DFT results

C₆H₂₂F₄N₂Sn (P-1)
functional: r2SCAN meta-GGA
remark: doubtful: it includes the strain energy of another functional's geometry
formation enthalpy: -0.59 eV atom⁻¹

ordered In₀.₅Al₀.₅Cl₃ (C2), under uniaxial strain of +1% in the [100] direction
functional: HSE06+D3
atomic volume: 25.5 Å^3/atom

V₃B₂ (P4/mbm), (001) in-plane biaxial strain of +1.6%
functional: HSE06 hybrid DFT
mean density of states in a window of roughly ±0.2 eV centred on EF: 0.258 states/eV per atom

Ag (Fm-3m), -0.75% biaxial strain in the (110) plane
functional: r2SCAN meta-GGA
atomic volume: 17.2 Å^3/atom
experiment: unstrained Ag (Fm-3m): volume 17.05 Å³/atom (293 K, diffraction)

TeSbCl (P3m1)
functional: HSE06+D3
computed bandgap: 1.64 eV

NiCo₂CuSn₄ (C2/m)
functional: r2SCAN meta-GGA
mass density: 8.633 g/cm³
average nearest-neighbor distance ⟨dNN⟩: 2.553 Å
lattice parameter a: 12.24 Å
lattice parameter b: 3.950 Å
lattice parameter c: 6.825 Å
lattice angle β of the conventional cell: 123.5 degrees

LiMnN (Pmn2₁)
functional: r2SCAN meta-GGA
total magnetic moment per atom: 0.37 μB/atom

CeNi (Cmcm), under uniaxial strain of +0.5% in the [010] direction
functional: PET-OMat-S (machine-learned potential)
atomic volume: 20.2 Å^3/atom